First-principles data

Q: What does PET-MAD-S 1.6 (machine-learned potential) give for Al4Ga3InAs8 [#5]?
A: The average volume per atom is 24 Å^3/atom.

Q: What does SevenNet-l3i5 (machine-learned potential) give for Ta2Mg4O9 [#150] (remark: without LO-TO splitting)?
A: The top zone-centre optical mode is 798 1/cm.
Experiment gives Ta2Mg4O9 (P-3c1) a highest zone-centre phonon of 823 cm⁻¹ (powder, 84 K, Raman scattering).

Q: What does r²SCAN+D3(BJ) give for PtSnS2Te2 [#10]?
A: The computed band gap is 0.3 eV.

Task: estimate the SCAN result for NiGe [#194] (remark: doubtful: it includes the strain energy of another functional's geometry).
Answer: relative total energy (P213 phase taken as zero) -147.7 meV/atom

Task: estimate the HSE06+D3 result for C2F6Hg2O6S2 [#2] (under an applied pressure of 1.5 GPa).
Answer: average volume per atom 14 Å^3/atom
In the lab, C2F6Hg2O6S2 (P-1) at ambient pressure shows a volume of 15.53 Å³/atom (diffraction).

Task: estimate the MACE-MPA-0 (machine-learned potential) result for InIr2U2 [#127].
Answer: formation energy per atom -0.5 eV/atom

Task: estimate the PET-OMat-S (machine-learned potential) result for CoLaH6 [#166].
Answer: formation energy per atom -0.4 eV/atom

Task: estimate the PET-OMAD-S (machine-learned potential) result for CaGeO3 wollastonite (ε_biax = +0.8% in the (001) plane).
Answer: average volume per atom 15 Å^3/atom
In the lab, unstrained CaGeO3 (P-1) shows a volume of 14.31 Å³/atom (diffraction).

Task: estimate the GGA-PBEsol result for Au2GeSe3 [Cm].
Answer: average volume per atom 24 Å^3/atom

Task: estimate the EAM (force field) result for Ni3Co4Ag [#156].
Answer: average volume per atom 12 Å^3/atom

Task: estimate the SevenNet-l3i5 (machine-learned potential) result for Sn2ZrHfS8 [#12] (ε_biax = +2.4% in the (001) plane, all other strains zero).
Answer: energy difference ΔE with respect to the unstrained lattice 7.032 meV/atom and average in-plane stress (tensile positive) 1.839 GPa

Q: What does PET-OMat-S (machine-learned potential) give for SnRu2La2Si [#99]?
A: The formation energy per atom is -0.6 eV/atom.

Task: estimate the SevenNet-0 (machine-learned potential) result for Pb3ZnPd4Sr2 [#115].
Answer: formation energy per atom -0.5 eV/atom

Q: What does PET-OMat-S (machine-learned potential) give for Rb5LiSbAs [R3m]?
A: The formation energy per atom is -0.4 eV/atom.

Q: What does GGA-PBEsol give for AgTiGe2 [#129]?
A: The density of states N(E) averaged over approximately E_F ± 0.2 eV is 0.481 states/eV per atom, the modulus of rigidity (Hill average) is 60.42 GPa, the Young's modulus (Voigt–Reuss–Hill average) is 155.3 GPa, the elastic constant C11 is 186.1 GPa, the elastic constant C12 is 115.5 GPa and the elastic constant C13 is 79.85 GPa.

Q: What does rev-vdW-DF2 give for CNH6F [R3m]?
A: The electron band mass is 0.95 mₑ.